Calculated properties

formula; symmetry; observed; theory; result
BiScO3; No. 161; -; Boltzmann equation in r2SCAN; "mean lattice thermal conductivity in r2SCAN at 300 K 3.4 W/(m K); ratio of the best direction's lattice thermal conductivity to the worst's at 300 K by the Boltzmann equation in r2SCAN 1.06; lattice thermal conductivity in its worst direction at 300 K by the Boltzmann equation in r2SCAN 3.35 W/(m K); mean width of the phonons, as a share of their frequency, at 300 K by the Boltzmann equation in r2SCAN 4.5 %"
calcite-type ScBO3; No. 167; thermal conductivity 23 W/(m K) (along c, 300 K, absolute steady-state longitudinal heat flow); Boltzmann equation in r2SCAN; "mean lattice thermal conductivity in r2SCAN at 300 K 17.9 W/(m K); ratio of the best direction's lattice thermal conductivity to the worst's at 300 K by the Boltzmann equation in r2SCAN 1.07; lattice thermal conductivity in its worst direction at 300 K by the Boltzmann equation in r2SCAN 17.16 W/(m K); mean width of the phonons, as a share of their frequency, at 300 K by the Boltzmann equation in r2SCAN 1.1 %"
KNaO; No. 129; -; Boltzmann equation in r2SCAN; mean lattice thermal conductivity in r2SCAN at 300 K 2.18 W/(m K)